Computed values

MACE-MPA-0 (machine-learned potential) gives Ta2NbN3 in P3 an E_f of -1.0 eV atom⁻¹.

PET-MAD-S 1.6 (machine-learned potential) predicts that NiCu8Sb3 in I-4m2 (-0.5% uniaxial strain along [001]) has a volume of 14 Å³/atom.

SevenNet-0 (machine-learned potential) predicts that Zr2Ti2VN5 in R-3m (+0.8% (0001) biaxial strain) has a volume of 11 Å³/atom.

DFT-LDA gives Ga2PAs in P3m1 (cell parameters taken from In2PAs) (remark: doubtful) a Voigt–Reuss–Hill shear modulus of 34.07 GPa, a modulus of elasticity (Hill average) of 67.70 GPa, a C11 of 69.72 GPa, a C12 of 1.47 GPa, a C13 of -4.68 GPa and a C33 of 76.84 GPa.

PBE+D3(BJ) predicts that In2AlN3 in Cmc2_1 (+1% (001) biaxial strain) has a computed smallest direct gap of 0.505 eV.

r2SCAN meta-GGA gives TaV2 Laves phase in Fd-3m (+2% [001] uniaxial strain, lateral dimensions fixed) a mean density of states in a window of roughly ±0.2 eV centred on EF of 1.593 states/eV per atom, an energy relative to the unstrained structure of 4.736 meV atom⁻¹ and a uniaxial stress σ (positive in tension) of 5.088 GPa.

DFT (PBE) gives AuCuSn2 in P-3m1 (remark: without LO-TO splitting) a highest optical phonon frequency at Γ of 190 cm-1.

r2SCAN meta-GGA predicts that Sn2Si4C3Ge3 in Cm has an E_f of 0.4 eV atom⁻¹.

HSE06@PBE gives Ag2SnBr6 in Fm-3m a computed smallest direct gap of 1.815 eV.

DFT (PBE) predicts that a two-dimensional structure of MoSSe has a computed band gap of 1.5 eV.

r2SCAN+rVV10 gives WMoS4 in P-6m2 a frequency of the lowest Γ-point optical mode (negative values denote imaginary frequencies) of 28.24 cm-1.

DFT (PBE) gives Co21Ga2B6 in Fm-3m a volume of 10 Å³/atom.

PBE+D3(BJ) predicts that Mo3SnS4Se4 in Pmm2 (-1.5% (010) biaxial strain) has a lattice constant a of 3.195 Å, a cell length b of 12.49 Å, a unit-cell parameter c of 5.871 Å, a theoretical density of 6.029 g/cm³, an average nearest-neighbour interatomic distance of 2.465 Å and a d_min(Se–first shell) of 2.526 Å.

CHGNet 0.3.0 (machine-learned potential) predicts that In3GaO6 in R3 (+4.5% shear deformation between [11-20] and [0001]) has an energy relative to the unstrained structure of 3.472 meV atom⁻¹ and a shear stress τ of 2.023 GPa.

r2SCAN meta-GGA predicts that CaF2-type CoSi2 (at a pressure of 6 GPa) has a volume of 12 Å³/atom. Experimentally, CoSi2 (Fm-3m) at ambient pressure has a volume of 12.87 Å³/atom (diffraction).

WC predicts that B2 AuZn in Pm-3m has a mean density of states in a window of roughly ±0.2 eV centred on EF of 0.231 states/eV per atom and a mean Fermi velocity ⟨vF⟩ of 14.98 10⁵ m/s.

DFT (PBEsol) gives NbP in P6_3/mmc a mean density of states in a window of roughly ±0.2 eV centred on EF of 0.674 states/eV per atom.

Stillinger-Weber (force field) gives Cd2Zn6S7Se in P3m1 (-0.8% (0001) biaxial strain) an energy relative to the unstrained structure of 1.177 meV atom⁻¹ and a mean in-plane stress σ∥ (positive = tensile) of -1.097 GPa.

r2SCAN+rVV10 gives Sn2Ge2SSe3 in Pm an effective mass of electrons of 0.38 m_e.

DFT-LDA predicts that NbMoSe3S in P3m1 (+3% (0001) biaxial strain) (remark: doubtful: it includes the strain energy of another functional's geometry) has an energy relative to the unstrained structure of 38.68 meV atom⁻¹.

r2SCAN meta-GGA gives FePd2PtNi4 in P4mm (+2.25% uniaxial deformation along [001]) a volume of 13 Å³/atom.

r2SCAN meta-GGA gives SbNbO4 in Cmmm (at 8 GPa) a frequency of the lowest Γ-point optical mode (negative values denote imaginary frequencies) of -243.6 cm-1.

DFT (PBEsol) gives TiNi4Al in F-43m (-0.8% biaxial strain in the (001) plane) a mean density of states in a window of roughly ±0.2 eV centred on EF of 0.855 states/eV per atom, an energy relative to the unstrained structure of 1.552 meV atom⁻¹ and a mean in-plane stress σ∥ (positive = tensile) of -2.242 GPa.

DFT (PBE) predicts that GaInAsSb in R3m has a compression modulus of 47 GPa.